Calculated properties

Q: What does rev-vdW-DF2 give for GeSb2Se2Te2 (space group R3m)?
A: The average volume per atom is 28.3 Å3/atom.

Measurements on Ca2N (R-3m) find a volume of 24.02 Å³/atom (298 K, diffraction).
Q: What does PBEsol give for Ca2N (space group R-3m)?
A: The average volume per atom is 23.2 Å3/atom.

Q: What does PBEsol give for ZnCd2Hg3Te6 (space group P1, triclinic)?
A: The average volume per atom is 33.1 Å3/atom.

As measured, AlSb (F-43m) has a volume of 28.86 Å³/atom (diffraction).
Task: estimate the PBE result for zinc-blende AlSb.
Answer: average volume per atom 30.3 Å3/atom

Measurements on Pd (Fm-3m) find a volume of 14.71 Å³/atom (diffraction).
Task: estimate the PBEsol result for fcc Pd.
Answer: average volume per atom 14.5 Å3/atom

When LiF (Fm-3m) is measured, the volume is 8.17 Å³/atom (diffraction).
Q: What does MACE-MPA-0 (machine-learned potential) give for B1 LiF?
A: The average volume per atom is 8.6 Å3/atom.

Q: What does PET-OMat-S (machine-learned potential) give for GeSi5 (space group P3m1)?
A: The average volume per atom is 20.9 Å3/atom.

Q: What does RPBE give for Sr3In (space group Fm-3m, cubic)?
A: The average volume per atom is 41.9 Å3/atom.

Q: What does LDA give for AlBN2 (space group P3m1, trigonal)?
A: The average volume per atom is 8.0 Å3/atom.

Measurements on HfSiO4 (I41/amd) find a volume of 10.73 Å³/atom (diffraction).
Q: What does PBEsol give for HfSiO4 (space group Cmmm, orthorhombic)?
A: The average volume per atom is 10.1 Å3/atom.

When MoB2 (P6/mmm) is measured, the volume is 8.27 Å³/atom (diffraction).
Task: estimate the r2SCAN result for alpha-MoB2.
Answer: average volume per atom 8.8 Å3/atom

Measurements on Sr3PbO (Pm-3m) find a volume of 27.32 Å³/atom (diffraction).
Q: What does WC give for inverse perovskite Sr3PbO?
A: The average volume per atom is 26.9 Å3/atom.